Simulation summary

formula & space group & system & measured & functional & result \\
\hline
HfSnO4 & P2/c & -3.6% biaxial strain in the (010) plane, other dimensions held & - & HSE06@PBE & calculated energy gap 5.55 eV \\
Ag1 Na1 O1 & F-43m & -2% (001) biaxial strain & unstrained Ag1 Na1 O1 (I-4m2): volume = 17.37 Å³/atom (diffraction) & DFT-PBEsol & atomic volume 14.1 Å³ per atom \\
TiPtIr2Si4 & Pm & at 10 GPa & - & DFT (LDA) & mean density of states in a window of roughly ±0.2 eV centred on EF 0.422 states/eV per atom \\
C1 Nb2 O1 & R-3m & +1% [1-100] uniaxial strain & - & DFT-PBE & mean density of states in a window of roughly ±0.2 eV centred on EF 0.293 states/eV per atom; average electron speed at the Fermi level 7.307 10⁵ m/s \\